| compound | space group | system | method | remark | volume [A^3/atom] | lab value |
|---|---|---|---|---|---|---|
| Mg2Sc2Co | I4/mmm | at 4 GPa | PET-OMat-S (machine-learned potential) | - | 19 | - |
| ZrCoNi6 | P4/mmm | - | r2SCAN+rVV10 | - | 12 | - |
| hexagonal ZrO | - | - | MS0 | - | 13 | ZrO (Fm-3m): volume = 12.33 Å³/atom (diffraction) |
| SiGe | P-6m2 | - | DFT (PBEsol) | - | 21 | - |
| TaO2 | P21/c | - | MS0 | - | 12 | TaO2 (I41/a): volume = 11.31 Å³/atom (diffraction) |
| RhSeBr | P3m1 | - | DFT-LDA | - | 21 | - |
| H2GaCl5 | P1 | - | r2SCAN+D3(BJ) | - | 23 | - |
| Al2CuAgO4 | P-6m2 | - | r2SCAN+D4 | - | 10 | - |
| MoGaO2 | R-3m | - | r2SCAN meta-GGA | - | 11 | - |
| SiTe2 | Pa-3 | under uniaxial strain of -1.6% in the [111] direction | r2SCAN meta-GGA | - | 26 | - |
| CoPtO4 | I41md | without spin polarization | r2SCAN meta-GGA | - | 10 | - |
| Ta3WB4 | Cm | Imm2 ordering | DFT (PBEsol) | - | 11 | - |
| rutile NbO2 | - | - | HSE06 hybrid DFT | - | 12 | NbO2 (I41/a): volume = 11.71 Å³/atom (diffraction) |
| Ti5VSn2O2 | Amm2 | under 6 GPa | PET-OMat-S (machine-learned potential) | doubtful: it relaxed to a cell whose proportions differ from the given one's by over 8% | 14 | - |
| C10H14O4Pt | P-1 | under 6 GPa | r2SCAN+rVV10 | - | 7 | C10H14O4Pt (P-1) at ambient pressure: volume = 9.54 Å³/atom (200 K, diffraction) |
| ScZr2In3 | Cmmm | biaxially strained by -2.4% in the (010) plane | r2SCAN meta-GGA | - | 21 | - |